First-principles data

[GGA-PBE] SnSe2 in I-42d: volume = 34.6 Å³ per atom [expt.: SnSe2 (P-3m1): volume 25.73 Å³/atom (diffraction)]
[GGA-PBE] WAlN2 in P3m1: volume = 11.3 Å³ per atom
[GGA-PBEsol] Sr2Cu3O5 in Immm: volume = 12.2 Å³ per atom
[SevenNet-0 (machine-learned potential)] ordered PbZr0.5Ti0.5O3 in Amm2: volume = 14.5 Å³ per atom